Calculations on hexagonal TaNbCN [P6̄m2] ((0001) in-plane biaxial strain of +1%) with PBE yield a mean density of states in a window of roughly ±0.2 eV centred on E_F of 0.496 states/eV per atom.
Calculations on orthorhombic MnCoPtNi [Imma] ((001) in-plane biaxial strain of -2%) with MACE-MPA-0 (machine-learned potential) yield a volume of 13 Å^3/atom.
With MACE-MPA-0 (machine-learned potential), we obtain for ZrGeO4 [P-4m2] (remark: without LO-TO splitting) a maximum zone-center phonon frequency (no LO-TO splitting) of 670 cm⁻¹. In the lab, ZrGeO4 (I41/a) shows a highest zone-centre phonon of 802 cm⁻¹ (powder, Raman spectroscopy).
With bond-order (force field), we obtain for 2H-GaAs (+1.5% axial strain in the [0001] direction) a volume of 23 Å^3/atom. As measured, unstrained GaAs (F-43m) has a volume of 22.59 Å³/atom (diffraction).
With HSE06, we obtain for hexagonal Sc₂ZnSnO₆ [P6̄m2] (4 GPa) a calculated E_gap of 1.6 eV.
With PET-OMat-S (machine-learned potential), we obtain for trigonal ordered Si₀.₅Ge₀.₅ [P3m1] a volume of 22 Å^3/atom.
With PET-OMAD-S (machine-learned potential), we obtain for AlB2N2P [P3m1] a volume of 9 Å^3/atom.
With PBE, we obtain for hexagonal BP [P6̄m2] a ΔH_f of 0.9 eV per atom. Experimentally, BP (cubic, F-43m) has a formation enthalpy of -115.5 kJ/mol, or -0.5985 eV/atom (298 K).
With MACE-MPA-0+D3(BJ) (machine-learned potential), we obtain for rhombohedral CdZn₂Al₂O₆ [R3m] a volume of 11 Å^3/atom.
With PBEsol, we obtain for hexagonal ZrSiC₂ [P6₃mc] a volume of 13 Å^3/atom.
Calculations on Nb3MoO8 [Cmmm] (-3% biaxial strain in the (100) plane, other dimensions held) with r²SCAN yield a mean density of states in a window of roughly ±0.4 eV centred on E_F of 0.257 states/eV per atom, a spin polarisation near the Fermi level of -16.61 %, a largest atomic spin magnetic moment of 1.865 Bohr magnetons, a strain energy E_s of 47.48 meV per atom and a mean in-plane stress σ_∥ (positive = tensile) of -22.65 GPa.
With PBE, we obtain for hexagonal ordered Ba₀.₅Ca₀.₅MnO₃ [P6̄m2] (remark: doubtful: the gap is so narrow that the bands may be inverted) an average electron effective mass of 0.80 mₑ.
With PBEsol, we obtain for InAlN2 [P3m1] (-0.75% uniaxial strain along [0001]) an average strain perpendicular to the loading direction of 0.199 %.
With PBE, we obtain for orthorhombic Rb₂Pd₃Te₄ [Fddd] a ΔH_f of -0.6 eV per atom.
Calculations on hexagonal Sc₂YAlO₆ [P6̄m2] with PBE0 yield a calculated E_gap of 5.9 eV.
Calculations on hexagonal WS₂ [P6₃/mmc] ((0001) in-plane biaxial strain of -1%) with GFN1-xTB (tight binding) yield a volume of 17 Å^3/atom. Experimentally, unstrained WS2 (P63/mmc) has a volume of 17.68 Å³/atom (diffraction).